According to HSE06@PBE, BaCdO8W2 (space group I-4, #82) has a computed smallest direct gap of 4.486 eV.

According to PET-OMAD-S (machine-learned potential), PbZnSnSe4 (space group I-4) (+2% uniaxial strain along [001]) has a volume of 30.4 Å³ per atom.

At the LDA level, RuW (space group P-6m2, #187) shows a formation energy of 0.09 eV per atom.

At the PBEsol level, a two-dimensional (2D) nanosheet of niobium(IV) oxide (NbO2) shows a density of states within about 0.2 eV of the Fermi level of 0.903 states/eV per atom.

In experiments on CsI (Pm-3m), the volume is 47.62 Å³/atom (diffraction). At the PBE+D3(BJ) level, CsI (space group Fm-3m) shows a volume of 57.5 Å³ per atom.

According to HSE06@PBE, lead indium tantalate (Pb2InTaO6) (space group P4/mmm, #123) has a computed smallest direct gap of 3.627 eV.

According to PBE, ordered Sn0.5Ge0.5C7 (space group P-4m2, #115) (remark: without LO-TO splitting) has a highest zone-center phonon of 1186 cm⁻¹.

According to MACE-MPA-0 (machine-learned potential), Hf3VCN3 (space group I4mm) has a shear modulus (Hill average) of 155.9 GPa, a Young's modulus (Hill average) of 390.3 GPa, an elastic constant C11 of 524.9 GPa, an elastic constant C12 of 153.9 GPa, an elastic constant C13 of 137.1 GPa and an elastic constant C33 of 458.3 GPa.

According to LDA, ordered Sc0.5Ga0.25Al0.25N (space group Cm, #8) has an electron effective mass of 0.40 electron masses.

As measured, ZnO (P63mc) has a hole mass of 0.59 m_e (wurtzite, single value). At the TPSS level, wurtzite ZnO (space group P63mc) shows a hole mass (harmonic mean over directions) of 0.419 m_e.

At the r2SCAN level, LaLuAl2O6 (space group P4/mmm) (at 10 GPa) shows a computed band gap of 3.78 eV.

In the lab, InP (F-43m) shows a shear modulus of 34 GPa, a Young's modulus of 86 GPa, a C11 of 102.2 GPa (zinc blende, 300 K), a C12 of 57.6 GPa (single crystal, 298 K), a C44 of 45.6 GPa (zincblende, 300 K) and a Poisson's ratio of 0.36. At the GFN1-xTB (tight binding) level, zinc-blende indium(III) phosphide shows a shear modulus (Hill average) of 25.97 GPa, a Young's modulus (Hill average) of 69.10 GPa, an elastic constant C11 of 91.41 GPa, an elastic constant C12 of 56.31 GPa, an elastic constant C44 of 33.76 GPa and a Poisson's ratio (Hill average) of 0.331.

According to r2SCAN+D3(BJ), ordered Hf0.5Zr0.5S2 (space group C2/m, #12) (C2/m order with 67% unlike pairs) has an energy relative to the C2/m order with 33% unlike pairs of 0.359 meV/atom.

According to rSCAN, NaLiO2 (space group P63/mmc) has an electron effective mass of 1.18 electron masses.

Experiment gives unstrained GaP (F-43m) a highest zone-centre phonon of 366 cm⁻¹ (300 K, infrared reflectivity). According to CHGNet 0.3.0 (machine-learned potential), 2H-gallium(III) phosphide (-2% biaxial strain in the (10-10) plane) (remark: without LO-TO splitting) has a highest zone-center phonon of 226 cm⁻¹.

Measurements on BaTiO3 (P4mm) find a longitudinal speed of sound of 5.65 km/s (293 K, sample density 5.5 g/cm3) and a transverse speed of sound of 3160 m/s (298 K, poled ceramic, constant D (piezoelectrically stiffened)). At the PET-OMat-S (machine-learned potential) level, cubic BaTiO3 (space group Pm-3m) shows a longitudinal speed of sound in a polycrystal of 7.123 km/s, a transverse speed of sound in a polycrystal of 4.203 km/s and an elastic Debye temperature of 587.8 K.

At the PET-OMat-S (machine-learned potential) level, CGaGeV (space group P3m1, #156) (at 1.5 GPa) shows a volume of 15.2 Å³ per atom.

In experiments on TaS2 (hexagonal), the formation enthalpy is -354 kJ/mol (298 K). According to LDA, 6R-tantalum(IV) sulfide (started as R3m (form 2)) (remark: doubtful: it includes the strain energy of another functional's geometry) has a formation energy of -1.23 eV per atom.

In experiments on unstrained Fe (Im-3m), the volume is 11.70 Å³/atom (8 K, diffraction). At the EAM (force field) level, bcc Fe (space group Im-3m) (-3.6% uniaxial strain along [001]) shows a volume of 11.7 Å³ per atom.

At the PBEsol level, a two-dimensional (2D) nanosheet of MoReTe4 (remark: doubtful) shows a formation energy of -0.01 eV per atom.

According to PET-MAD-S 1.6 (machine-learned potential), Al5AsC3 (space group P63mc, #186) has a formation energy of -0.18 eV per atom.

At the LDA level, ScGeSbTe4 (space group Cmme) (+1.6% biaxial strain in the (001) plane, other dimensions held) shows an energy relative to the unstrained cell of 5.261 meV/atom and a mean in-plane stress, positive in tension of 1.667 GPa.

According to PET-OMat-S (machine-learned potential), tetragonal Mo5Si3 (space group I4/mcm) (+1.5% biaxial strain in the (110) plane) has an energy relative to the unstrained cell of 8.602 meV/atom and a mean in-plane stress, positive in tension of 6.247 GPa.

At the PBEsol level, sodium thioantimonate(III) (Na3SbS3) (space group R3c, #161) (at 2 GPa) shows a hole mass (harmonic mean over directions) of 0.788 m_e.

According to r2SCAN+rVV10, AlNi6Ru (space group P4/mmm, #123) (remark: doubtful: it includes the strain energy of another functional's geometry) has a formation energy of -0.15 eV per atom.

At the MACE-MPA-0 (machine-learned potential) level, TiYZr2 (space group P3m1, #156) shows a formation energy of 0.13 eV per atom.

At the r2SCAN level, hcp cadmium metal (space group P63/mmc, #194) (remark: doubtful: it relaxed to a cell whose proportions differ from the given one's by over 8%) shows a lowest optical phonon at the zone centre (negative if imaginary) of 35.37 cm⁻¹.

At the MACE-MPA-0 (machine-learned potential) level, cubic perovskite cesium lead trifluoride (+1.5% biaxial strain in the (001) plane, other dimensions held) shows a lowest optical phonon at the zone centre (negative if imaginary) of -37.89 cm⁻¹.

According to PBEsol, MgO2Sn (space group P-6m2, #187) (on the lattice of MgZnO2) has a mean distance to the nearest neighbour of 2.006 Å and a mean distance from the Sn site to its 5 nearest neighbours of 2.060 Å.

According to PBEsol, AgSn3 (space group Pm-3m) (remark: doubtful: the k-mesh, or the interpolation on it, may be too coarse) has a density of states within about 0.2 eV of the Fermi level of 0.383 states/eV per atom and a mean Fermi velocity of 8.344 10⁵ m/s.

According to PBE, Co2Ge4PdRu (space group Pm, #6) has a computed band gap of 0.00 eV.

According to GFN1-xTB (tight binding), CSi7Sn2 (space group P1, #1) (+2.4% biaxial strain in the (001) plane) has a volume of 21.4 Å³ per atom.